ordered Ge₀.₂₅Si₀.₇₅ (P4̄m2, tetragonal), +1% biaxial strain in the (100) plane
functional: GFN1-xTB (tight binding)
remark: without LO-TO splitting
highest zone-center phonon: 429 cm-1
measured: Ge0.25Si0.75 (diamond-type random alloy, Fd-3m): highest zone-centre phonon 502 cm⁻¹ (film, 300 K, Raman scattering)

GeBiScTe₄, sheet
functional: GGA-PBEsol
lowest optical phonon at the zone centre (negative if imaginary): 34.72 cm⁻¹

WMoSe2Te2 (P-6m2), +1.5% biaxial strain in the (0001) plane
functional: PBE+D3(BJ)
energy relative to the unstrained cell: 5.538 meV/atom
mean in-plane stress, positive in tension: 2.716 GPa

ordered In₀.₂Ga₀.₈P (R3m, rhombohedral)
functional: GGA-PBE
hole mass (harmonic mean over directions): 0.217 m_e

Li2NbBiSe6 (R-3)
functional: AM05
formation energy: -0.5 eV/atom

WReS₂Se₂ (P6̄m2, hexagonal), -0.8% biaxial strain in the (11-20) plane
functional: PBE+D3(BJ)
density of states within about 0.2 eV of the Fermi level: 0.366 states/eV per atom
energy relative to the unstrained cell: 1.317 meV/atom
mean in-plane stress, positive in tension: -1.277 GPa

B2Al2N3P (Pm)
functional: WC
remark: doubtful: it includes the strain energy of another functional's geometry
formation energy: -0.8 eV/atom

YAlSe3 (R-3c)
functional: r²SCAN
remark: doubtful: it includes the strain energy of another functional's geometry
formation energy: -1.4 eV/atom